Simulation summary

- orthorhombic Al<sub>4</sub>Ni<sub>2</sub>Ru<sub>3</sub>Nb (Amm2, No. 38), neutral niobium vacancy (VNb), 40-atom cell: HSEsol density of states within about 0.4 eV of the Fermi energy 0.217 states/eV per atom
- Ti3In (Fm-3m): r²SCAN (remark: doubtful) volume 18.3 Å^3/atom
- Cs2Y2S3Te (P3m1), neutral Y vacancy (next to 6 S), 32-atom cell: r²SCAN (remark: doubtful: the moment doesn't fit the electron count, so bands are partly filled on this k-mesh) cell spin magnetic moment 1.872 μB, max. atomic spin moment m<sub>s</sub> 0.486 μB
- 6R-TaSe2 (R3m), Bi substituting for Se (site 1 of 4), 1 in 16: r²SCAN+D3(BJ) unit-cell edge length a 3.462 Å, length of lattice vector c 38.26 Å, ⟨d⟩ from the doped site to its 3 NNs 2.957 Å, lattice volume change on a per-atom basis 0.868 %
- orthorhombic Pb<sub>2</sub>Sr<sub>2</sub>NaB<sub>3</sub>N<sub>6</sub> (Fmmm, No. 69): HISS bulk modulus B 84 GPa
- monoclinic GaHf<sub>2</sub>Si<sub>2</sub> (C2/m, No. 12): r²SCAN (remark: doubtful) lattice constant b 5.798 Å
- Mo2Pd3 (I4/mmm): PET-OMat-S (machine-learned potential) volume 15.2 Å^3/atom
- RuFeTe₄ (P2/m, monoclinic), S-for-Te substitution (3-fold site), site fraction 1/16: HSE energy of substitution 0.30 eV
- tetragonal AgPd<sub>14</sub>Mn (P4/mmm, No. 123), neutral palladium vacancy (VPd) (site 2 of 5), 32-atom cell: r²SCAN average outward relaxation of the first-neighbor shell around the defect -0.037 Å, largest host-atom relaxation distance 0.047 Å
- monoclinic Ga<sub>2</sub>In<sub>3</sub>P<sub>2</sub>Sb<sub>3</sub> (Cm, No. 8), neutral antimony on the indium site (SbIn) (next to 4 Sb), 30-atom cell: HSE theoretical energy separation between the highest filled and lowest empty states 0.000 eV
- ZnHgBe₂Te₄ (P3m1), As_{Te} (next to 1 Be and 3 Zn), site fraction 1/16: GGA-PBEsol theoretical maximum gap around the Fermi energy 0.811 eV, theoretical energy separation between the highest filled and lowest empty states 0.000 eV
- MgYPdAu, (110) film, about 12 Å thick, with Zn for the outermost Au: WC theoretical band-gap energy 0.00 eV
- orthorhombic Al<sub>3</sub>InPAs<sub>3</sub> (Pmm2, No. 25), lead-on-indium substitution (PbIn), 1 in 4: LDA (remark: doubtful: it includes the strain energy of another functional's geometry) energy of substitution 1.47 eV
- trigonal GaCuLa (P31m, No. 157), neutral gallium vacancy (VGa), 27-atom cell: GGA-PBEsol density of states within about 0.4 eV of the Fermi energy 0.647 states/eV per atom
- (11-20)-oriented trigonal Cd<sub>2</sub>MgSe<sub>3</sub> surface (P-3m1, No. 164), 7.9 Å film: LDA theoretical band-gap energy 0.27 eV
- (0 0 1)-oriented monoclinic Ni<sub>2</sub>Pd<sub>3</sub> surface (C2/c, No. 15), 8.6 Å film: r²SCAN density of states within about 0.2 eV of the Fermi energy 0.838 states/eV per atom, spin polarisation near the Fermi level -72.35 %, max. atomic spin moment m<sub>s</sub> 1.176 μB
- hexagonal Hf<sub>8</sub>Ti (P6/mmm, No. 191): GGA-PBEsol enthalpy of formation 0.07 eV atom⁻¹
- (1 1 0)-oriented cubic PbRhZrLi surface (F-43m, No. 216), 11.5 Å film: HISS+SOC theoretical band-gap energy 0.23 eV
- (1 0 1)-oriented tetragonal Al<sub>5</sub>Pt<sub>4</sub>Rh surface (P4/m, No. 83), 5.6 Å film: LDA (remark: doubtful: it includes the strain energy of another functional's geometry) surface energy 1.97 J/m^2
- trigonal PdZrTe<sub>4</sub> (P-3m1, No. 164), neutral palladium vacancy (VPd), 24-atom cell: rev-vdW-DF2 density of states within about 0.4 eV of the Fermi energy 0.569 states/eV per atom
- La2Ir3ZnGe4 (C222), neutral Ir vacancy (5-fold site), 30-atom cell: HSE density of states within about 0.4 eV of the Fermi energy 0.402 states/eV per atom
- Mg2GeO4 (Fd-3m), Fe substituting for Mg, 1 in 16: r²SCAN cell spin magnetic moment 4 μB, max. atomic spin moment m<sub>s</sub> 3.541 μB
- (1 0 0)-oriented tetragonal CuAg<sub>3</sub> surface (P4/nmm, No. 129), 5.7 Å film: r²SCAN+SOC density of states within about 0.2 eV of the Fermi energy 0.291 states/eV per atom
- (11-20)-oriented trigonal NiCo<sub>2</sub>VSi<sub>5</sub> surface (P3m1, No. 156), 7.5 Å film: GGA-PBEsol density of states within about 0.2 eV of the Fermi energy 0.531 states/eV per atom
- karrooite (MgTi2O5) (Cmcm), Ru substituting for Ti, 1 in 12: DD-RSH-CAM theoretical maximum gap around the Fermi energy 4.196 eV, theoretical energy separation between the highest filled and lowest empty states 4.196 eV, cell spin magnetic moment 2 μB, max. atomic spin moment m<sub>s</sub> 1.317 μB; vs lab value: undoped MgTi2O5 (pseudobrookite, Cmcm): band gap = 3.4 eV
- rhombohedral ZnYAsO (R-3m, No. 166), neutral oxygen interstitial (O<sub>i</sub>), 32-atom cell: AM05 theoretical maximum gap around the Fermi energy 0.624 eV, theoretical energy separation between the highest filled and lowest empty states 0.624 eV; vs lab value: undoped ZnYAsO (P4/nmm): band gap = 1.9 eV (optical)
- monoclinic strontium tungstate (SrWO<sub>4</sub>) (C2/c, No. 15): vdW-DF-cx theoretical maximum gap around the Fermi energy 4.293 eV, theoretical energy separation between the highest filled and lowest empty states 4.293 eV
- tetragonal Sc<sub>3</sub>Y<sub>5</sub> (P4mm, No. 99): r²SCAN density of states within about 0.4 eV of the Fermi energy 1.719 states/eV per atom
- TiPtAu7 (Imm2): r²SCAN density of states within about 0.4 eV of the Fermi energy 0.614 states/eV per atom, ΔH<sub>mix</sub> relative to TiPt<sub>8</sub> (I4/mmm) and TiAu<sub>8</sub> (I4/mmm) 15.69 meV atom⁻¹
- hexagonal Al<sub>5</sub>W (P6<sub>3</sub>22, No. 182), tantalum-on-tungsten substitution (TaW), 1 in 6: HSE energy of substitution -0.40 eV
- monoclinic In<sub>5</sub>P<sub>2</sub>As<sub>3</sub> (Cm, No. 8), neutral indium vacancy (VIn) (site 5 of 5), 30-atom cell: PBE0-1/3 (remark: doubtful) theoretical maximum gap around the Fermi energy 1.228 eV, theoretical energy separation between the highest filled and lowest empty states 1.228 eV, cell spin magnetic moment 3 μB; vs lab value: In5P2As3 (alloy, F-43m): band gap = 0.79 eV (film, 77 K, photoluminescence)
- orthorhombic Ga<sub>2</sub>B<sub>3</sub>P<sub>5</sub> (Imm2, No. 44), silicon-on-phosphorus substitution (SiP) (next to 1 B), 1 in 15: r²SCAN (remark: doubtful) cell spin magnetic moment 0.167 μB, max. atomic spin moment m<sub>s</sub> 0.020 μB